Compound  Symmetry  System  Theory  Remark  Result  lab value
gamma-TiAl  P4/mmm  +2% uniaxial strain along [100]  DFT (PBE)  -  lowest optical phonon at the zone centre (negative if imaginary) 262.0 cm⁻¹  -
Si2GeSn  P3m1  -1.5% biaxial strain in the (0001) plane  rVV10  -  volume 24.4 Å³/atom  -
TaHfN  P4/nmm  -  PET-OMAD-S (machine-learned potential)  -  lowest optical phonon at the zone centre (negative if imaginary) 65.77 cm⁻¹  -
beta-silicon nitride  -  at 9 GPa  r²SCAN0  -  calculated smallest direct gap 7.287 eV  Si3N4 (c (cubic), Fd-3m) at ambient pressure: band gap 4.8 eV
titanium monosilicide  Fm-3m  -  DFT (PBE)  -  volume 16.5 Å³/atom  -
Cu2O  Pn-3m  -  PET-OMat-S (machine-learned potential)  without LO-TO splitting  highest zone-center phonon frequency 618 cm-1  highest zone-centre phonon 605 cm⁻¹ (cuprite, single crystal, infrared reflectance with Kramers-Kronig transformation)
orthorhombic samarium barium copper oxide  -  +1.2% biaxial strain parallel to (001)  DFT (PBEsol)  -  density of states within about 0.4 eV of the Fermi level 0.690 states/eV per atom; spin polarisation near the Fermi level 54.10 %; mean in-plane stress, positive in tension 3.442 GPa  -
GaAlP2  P-4m2  -  SevenNet-l3i5 (machine-learned potential)  -  lowest optical phonon at the zone centre (negative if imaginary) 123.0 cm⁻¹  -